Computed values

With PBEsol, we obtain for YPtAlGe (space group Cmcm) (-1.5% biaxial strain in the (001) plane) a calculated band gap of 0.0 eV. With HSE06, we obtain for Y2BiSbO6 (space group R3) (remark: doubtful) a calculated band gap of 4.6 eV. With PBEsol, we obtain for TaNb3Ni8Cu4 (space group Fmm2) (at 10 GPa) a calculated band gap of 0.0 eV. Calculations on FeCoSi (space group Pnma) (+1.2% biaxial strain in the (010) plane) with N12 yield a calculated band gap of 0.0 eV. With HSE12s, we obtain for Cs2Cu2HfSe4 (space group P2) (C222 order with 100% unlike pairs) a calculated band gap of 2.8 eV. With optB88-vdW, we obtain for Cs2RbAgF6 (space group Fm-3m) a calculated band gap of 0.0 eV. Calculations on CN6O (space group Pnma) (at 1 GPa) with r2SCANh yield a calculated band gap of 4.6 eV. Calculations on MnNi3S4 (space group P-43m) with SOGGA yield a calculated band gap of 0.0 eV. Calculations on Mn3Ga (space group P63/mmc) with PBEsol+DMFT yield a calculated band gap of 0.0 eV. Experimentally, Mn3Ga (tetragonal DO22, I4/mmm) has a band gap of 0 eV (a metal, no gap). Calculations on Zn2Ni12CuAg (space group Cmmm) (-2.25% biaxial strain in the (001) plane) with PBEsol yield a calculated band gap of 0.0 eV. Calculations on MgCd3SSe3 (space group P3m1) (-4.5% biaxial strain in the (0001) plane, other dimensions held) with r2SCANh yield a calculated band gap of 2.2 eV. With HSE06, we obtain for Co2Fe (space group I4/mcm) a calculated band gap of 0.0 eV. With r2SCAN, we obtain for Sn3PbO8 (space group Pm) (remark: doubtful: two programs disagree under PBEsol) a calculated band gap of 0.9 eV. With HSE06, we obtain for Au5Bi (space group P2/m) (remark: doubtful: it relaxed to a cell whose proportions differ from the given one's by over 8%) a calculated band gap of 0.0 eV. Calculations on SbAlB2P4 (space group P3m1) (on the lattice of GaAlB2P4) with TASK yield a calculated band gap of 0.0 eV. Calculations on Gd2S2Te (space group P-3m1) with SOGGA yield a calculated band gap of 0.9 eV. Calculations on C18H12N2O2 (space group P-1) with HISS yield a calculated band gap of 2.0 eV. When C18H12N2O2 (P-1) is measured, the optical gap is 2.1 eV (film, UV-Vis absorption onset). With LAK, we obtain for Ti3VB4 (space group Cm) (+1.5% uniaxial strain along [100]) a calculated band gap of 0.0 eV. Calculations on C3Te2 (space group Cmce) with HSE06+D3(BJ) yield a calculated band gap of 0.8 eV. With HSEsol, we obtain for Sr2In6Si (space group P-3m1) a calculated band gap of 0.0 eV. With mTASK, we obtain for C4Si (space group R3m) (-2.4% uniaxial strain along [0001]) a calculated band gap of 2.3 eV. With HSE06+D3, we obtain for InGa7Te2Se6 (space group P3m1) a calculated band gap of 0.8 eV. Calculations on Ba2IrO4 (space group P2/m) with HSE06 (remark: doubtful) yield a calculated band gap of 1.1 eV. Experiment gives Ba2IrO4 (I4/mmm) a band gap of 0.11 eV (film, 295 K, optical absorption edge). With HSE06, we obtain for LiSe (space group P63/mmc) a calculated band gap of 1.1 eV.